DFT results

orthorhombic LiBiSeTe(100) slab [Pmn21], film thickness 8.9 Å; optB88-vdW; electron affinity χ 4.42 eV
In3AsSb2 [I-4m2], (100) surface, 4.5 Å film; PET-OMat-S (machine-learned potential); surface energy γ 0.32 J/m²
sodalite-type Ca4Al6O13, N incorporated on the O sublattice (3-fold site), with 3.85% nitrogen; DFT (PBEsol); total spin magnetic moment of the cell 1 μ_B; maximum site-projected spin moment 0.566 μ_B
cubic SnSe2 [Fd-3m]; PET-MAD-S 1.6 (machine-learned potential); incompressibility 39 GPa
trigonal ordered AlAs0.5P0.5 [P3m1], neutral interstitial Li, 36-atom simulation cell, with respect to the elemental phases; MACE-MPA-0 (machine-learned potential); E_f -0.45 eV
orthorhombic LiBC5(010) slab [Amm2], film thickness 7.6 Å; DFT (PBE); electron affinity χ 4.65 eV
AgRhO2 [P63/mmc]; DFT (PBEsol); computed VBM–CBM gap 0.42 eV [expt.: AgRhO2 (R-3m): optical gap = 1.7 eV (the onset of absorption, at an unstated temperature, by diffuse reflectance, on a powder in KBr)]
monoclinic ordered Sn0.2Si0.4Ge0.4 [Cm]; HSEsol; computed VBM–CBM gap 0.75 eV
InSb, (110) film, about 9 Å thick; DFT (r2SCAN); ionization potential 4.81 eV
triclinic Sc2BiSbSe4Te2 [P1], P incorporated on the Te sublattice (next to 2 Bi and 1 Sb), site fraction 1/6; PBE+D3(BJ); computed largest spacing between adjacent energy levels near the Fermi level 0.247 eV; computed energy gap between occupied and unoccupied states 0.000 eV
HgPb3S4 [Pm-3m]; WC (remark: doubtful: it includes the strain energy of another functional's geometry); ΔH_mix relative to PbS (Fm-3m) and HgS (Fm-3m) 33.56 meV/atom
monoclinic BaGa2As2(010) slab [P21/c], film thickness 5.1 Å; PBE0@PBE; computed VBM–CBM gap 1.93 eV